First-principles data

When Y₂InCu (P4/mmm, No. 123) is calculated with DFT-r2SCAN, the volume is 24 Å³/atom.

We ran DFT-PBE on a (010)-oriented surface of baddeleyite-type hafnium oxide (film 10.4 angstroms in thickness) and found that its calculated smallest direct gap is 1.892 eV. Measurements on bulk HfO2 (monoclinic, P21/c) find a smallest direct gap of 5.61 eV (powder, 300 K, diffuse reflectance).

We ran optB88-vdW on a (110)-oriented surface of ordered Ta₀.₅Nb₀.₅C (P4/mmm, No. 123) (film 8.9 angstroms in thickness) and found that its work function is 3.8 eV.

We ran DFT-r2SCAN on MgZn₂O₃ (Cm, No. 8) and found that its lattice constant a is 11.77 Å, its lattice constant b is 3.257 Å, its lattice constant c is 7.642 Å, its density is 4.745 g/cm³, its mean distance to the nearest neighbour is 1.969 Å and its β of the conventional cell is 104.0 °.